First-principles data

Crystal	Symmetry	Functional	Bulk modulus B<sub>0</sub> [GPa]	observed
YScB4	P6/mmm	HSE12	187	-
tetragonal Hf<sub>3</sub>In<sub>2</sub>Ru	P4/mmm	PET-OMAD-S (machine-learned potential)	112	-
geikielite (magnesium titanium trioxide)	R-3	PBEsol	175	bulk modulus 161 GPa (single crystal, high-pressure single-crystal X-ray diffraction)
Cs4Au2SbAs	Amm2	HSE06	15	-
rhombohedral CaSb<sub>2</sub>Zr	R3m	MACE-MPA-0 (machine-learned potential)	50	-
trigonal AsGa<sub>2</sub>Sb	P3m1	PBEsol	58	-
half-Heusler TiCoAs	F-43m	r2SCAN	178	-
tetragonal Al<sub>2</sub>GeS	I-42d	PET-MAD-S 1.6 (machine-learned potential)	70	-
tetragonal CGe<sub>3</sub>Si<sub>2</sub>	I-4m2	PET-MAD-S 1.6 (machine-learned potential)	100	-
trigonal InO<sub>3</sub>Pb	P-31m	MACE-MPA-0 (machine-learned potential)	49	-
orthorhombic NiSi<sub>2</sub>V<sub>2</sub>	Immm	SevenNet-0 (machine-learned potential)	187	-
monoclinic HgIn<sub>2</sub>Se<sub>2</sub>Te<sub>2</sub>	C2	PBEsol	28	-